DFT results

## RaSeO4 (I41/a)
r²SCAN results
volume: 17 A^3/atom

## Al3ZnPd4 (P4/mmm)
r²SCAN results
planar-surface α_s: 24 %
plasmonic FOM (−Re ε/Im ε) at 633 nm: 3.34
spectral reflectance at 633 nm: 84 %
light transmittance τ_v of a layer of thickness 10 nm under daylight illumination: 65 %
reflectance contrast between polarisations at 633 nm: 6 points

## BeReZr (Pnma)
r²SCAN results
ΔE_f: -0.3 eV per atom

## AgTaO3 (silver tantalate) (R-3c)
r2SCAN+rVV10 results
effective hole mass m_h* along the direction of largest mass: 3.574 mₑ
energy separation between the highest and second-highest valence bands at the VBM k-point: 0.18 eV
N_v*K* (electrons): 6.6

## Nb2TiZr (F-43m)
r²SCAN results
theoretical band-gap energy: 0.0 eV

## InY2Te6 (I4/mmm)
r²SCAN results
width of the photon-energy interval showing hyperbolic behaviour: 1.68 eV
CIELAB chroma: 18
CIELAB L*: 66
CIELAB a*: 18
CIE 1976 colour parameter b*: -1
smallest principal plasma frequency ħω_p: 0.25 eV

## Sr2ScTaO6 (I4/m)
r²SCAN results
density: 6.30 g/cm3
energy above the lowest-energy combination of other phases: -73 meV/atom
cohesive energy (E_coh): 6.76 eV per atom

## Li28Te17 (I-43m)
HSE06 results
magnetization M: 0.0 μ_B/atom

## IrScSi (Pnma)
r²SCAN results
width of the photon-energy interval showing hyperbolic behaviour: 0.00 eV
CIELAB L*: 73
smallest principal plasma frequency ħω_p: 1.50 eV
plasmonic FOM (−Re ε/Im ε) at 633 nm: 0.00
spectral reflectance at 633 nm: 45 %
light transmittance τ_v of a layer of thickness 10 nm under daylight illumination: 25 %

## BiSrRb (P4/nmm), temperature: 300
r2SCAN+rVV10 results
4-phonon to total scattering rate ratio for heat-carrying modes (phonon BTE, r2SCAN, 300 K): 24 %
phonon mean free path at which the normalized cumulative κ_L reaches 0.5 (BTE with r2SCAN, T = 300 K): 5.0 nm

## Y2La4O6Te3 (I4/mmm)
r²SCAN results
magnetization M: 0.0 μ_B/atom

## LiSbPoO6 (P312)
vdW-DF-cx results
ΔE_f: -1.2 eV per atom

## AgSbS2 (silver antimony sulfide) (C2)
rev-vdW-DF2 results
volume: 22 A^3/atom
observed: volume 23.04 Å³/atom (diffraction)

## Ba2SrAsN (Ama2)
HSE06 results
magnetization M: 0.0 μ_B/atom

## NaI (Fm-3m)
r2SCAN+rVV10 results
density: 3.80 g/cm3
energy above the lowest-energy combination of other phases: -795 meV/atom
cohesive energy (E_coh): 2.77 eV per atom
observed: density 3.6714 g/cm³ (NaCl structure, 295 K), cohesive energy 120.2 kcal/mol (experimental atomization energy per formula unit)

## IrB (iridium monoboride) (P-6m2)
r²SCAN results
ΔE_f: -0.2 eV per atom

## PtNbSi (Pnma)
PBEsol, at 300 K with vibrations results
V(300 K) from PBEsol including phonons: 15.10 A^3/atom
observed: volume 15.00 Å³/atom (diffraction)

## K2TiF6 (potassium hexafluorotitanate) (P-3m1)
r2SCAN+rVV10 results
theoretical minimum vertical gap between the valence and conduction bands: 5.47 eV

## CdBaAsI (P-3m1)
r2SCAN+rVV10 results
ΔE_f: -1.2 eV per atom

## Ba3SrNb2O9 (P63/mmc)
HSE06 results
theoretical band-gap energy: 5.0 eV

## Na2ZnSiS4 (I-4)
PBEsol results
volume: 22 A^3/atom

## smithsonite (zinc carbonate) (R-3c)
a calculation of effective masses (r2SCAN on HSE06's structure, without spin-orbit coupling) results
depth of the highest opposite-spin valence state below the valence band maximum: 0.00 eV

## NbOCl3 (niobium oxytrichloride) (P-421m)
r²SCAN results
volume: 25 A^3/atom
observed: volume 23.43 Å³/atom (diffraction)

## KSnBr3 (potassium tin tribromide) (R-3)
r2SCAN+rVV10 results
highest zone-centre vibrational wavenumber excluding the longitudinal-optical (LO) shift: 173 cm^-1
wavenumber of the most intense Raman band in the 120–400 cm⁻¹ region: 150 cm^-1
Raman scattering efficiency of the strongest peak in the 120–400 cm⁻¹ range: 451.0 10⁻⁹ per cm and steradian
Raman efficiency summed over all non-longitudinal modes between 120 and 400 cm⁻¹: 752.2 10⁻⁹ per cm and steradian
area of the most intense Raman band in the 120–400 cm⁻¹ range as a percentage of the full-spectrum area: 22 %